Simulation summary

At the BEEF-vdW level, vanadyl molybdate (VMoO₅) (P4/n, no. 85) shows a site-resolved spin magnetic moment of V of 0.57 Bohr magnetons. Experimentally, VMoO5 (P4/n) has an ordered moment of 0.41 μB (for V, 2 K, neutron powder diffraction).
According to revPBE, cubic Laves phase lanthanum dialuminide has a heat of formation of -0.49 eV per atom. As measured, LaAl2 (Fd-3m) has a formation enthalpy of -0.52 eV/atom (298 K).
According to BLYP, hcp Gd (P63/mmc) has an elastic constant C33 of 65.8 GPa, an elastic constant C44 of 18.1 GPa and an elastic constant C66 of 20.1 GPa. In experiments on it, the C33 is 71.9 GPa (hcp, single crystal, 298 K) and the C44 is 20.77 GPa (single crystal, 300 K).
According to revPBE, zircon-type cerium vanadate has a volume per atom of 15.1 Å³/atom. In the lab, it shows a volume of 14.62 Å³/atom (diffraction).
At the B3LYP level, hcp Zn (P63/mmc) shows a volume per atom of 16.9 Å³/atom. Experimentally, Zn (P63/mmc) has a volume of 15.21 Å³/atom (diffraction).
At the rev-vdW-DF2 level, zirconium tungstate (ZrW₂O₈) (P2₁3, no. 198) shows a volume per atom of 17.9 Å³/atom. When it is measured, the volume is 17.44 Å³/atom (diffraction).
According to r²SCAN+D4, nickel subsulfide (Ni₃S₂) (R32, no. 155) has a heat of formation of -0.46 eV per atom. As measured, it has a formation enthalpy of -202.9 kJ/mol (298 K).
According to HSE06, Mn₃Sn (P6₃/mmc, no. 194) has a volume per atom of 18.5 Å³/atom. As measured, it has a volume of 15.77 Å³/atom (diffraction).
At the HSE06 level, CaPtO3 (Cmcm) shows an elastic constant C33 of 350 GPa, an elastic constant C44 of 70.6 GPa and an elastic constant C66 of 88.1 GPa.
At the HSE06 level, löllingite-type ruthenium diarsenide shows a calculated band gap of 0.96 eV. When RuAs2 (Pnnm) is measured, the band gap is 0.69 eV (powder, temperature-dependent resistivity).
At the r²SCAN+D4 level, D022 TiAl3 (I4/mmm) shows a lattice constant a of 3.813 angstrom and a cell length c of 8.535 angstrom. Measurements on TiAl3 (I4/mmm) find a = 3.85, c = 8.6 Å (TiAl3 type (DO22)).
At the HSE06 level, Sr2CdGe2OS6 (P-421m) shows a calculated direct gap Eg^dir of 3.70 eV. Measurements on it find a band gap of 2.95 eV (optical).
According to HSE06+D3, antifluorite rubidium oxide has a calculated band gap of 2.94 eV.
According to PBE, CsB3O5 (P212121) has a lattice constant a of 6.056 angstrom, a lattice constant b of 8.531 angstrom and a cell length c of 10.092 angstrom. Measurements on it find a = 6.213, b = 8.521, c = 9.17 Å (diffraction, on the paper's own axes).
At the LDA level, baghdadite (Ca₃ZrSi₂O₉) shows a lattice constant a of 7.273 angstrom, a lattice constant b of 10.050 angstrom, a cell length c of 10.254 angstrom and an angle between the a and c axes of 91.01 degrees.
At the HSEsol level, EuBiW₂O₉ (Pnma, no. 62) shows a site-resolved spin magnetic moment of Eu of 5.88 Bohr magnetons.
At the HSE06 level, rhombohedral perovskite cesium germanium iodide shows a calculated band gap of 1.47 eV. Experiment gives CsGeI3 (R3m) a band gap of 1.6 eV.
At the r²SCAN0 level, CaC2-type potassium superoxide shows a volume per atom of 16.8 Å³/atom. In the lab, KO2 (I4/mmm) shows a volume of 18.16 Å³/atom (diffraction).
According to vdW-DF-cx, zirconium silicate (ZrSiO₄) (I4₁/amd, no. 141) has an isotropic shear modulus of 102 GPa, an E (polycrystalline average) of 265 GPa, an aggregate Poisson's ratio of 0.299, an elastic constant C11 of 408 GPa, an elastic constant C12 of 66.9 GPa and an elastic constant C13 of 148 GPa. When it is measured, the shear modulus is 109.3 GPa (single crystal, 295 K, Voigt-Reuss-Hill average of measured adiabatic elastic constants), the Young's modulus is 206 GPa (zircon), the Poisson's ratio is 0.25 (zircon, 298 K), the C11 is 423 GPa (zircon), the C12 is 70.3 GPa (zircon) and the C13 is 149.5 GPa (ultrasonic pulse superposition and phase comparison).
According to MS2, YB6 (Pm-3m) has a heat of formation of -0.41 eV per atom.
At the AM05 level, chalcopyrite ZnSnP2 (I-42d) shows a bulk modulus B of 71 GPa. Measurements on it find a bulk modulus of 69.4 GPa (chalcopyrite, 298 K).
At the B3LYP level, CaCuP₂O₇ (P2₁/c, no. 14) (remark: of the electrons alone, at long wavelengths) shows an index of refraction (n) of 1.68 and a n_max − n_min of 0.0740.
According to HSE06, wolframite-type manganese tungstate has an isotropic shear modulus of 49.5 GPa, an E (polycrystalline average) of 132 GPa, an aggregate Poisson's ratio of 0.335, an elastic constant C11 of 206 GPa, an elastic constant C12 of 88.5 GPa and an elastic constant C13 of 107 GPa.
According to LDA, AgVO₂(IO₃)₂ (Pccn, no. 56) has a heat of formation of -1.12 eV per atom.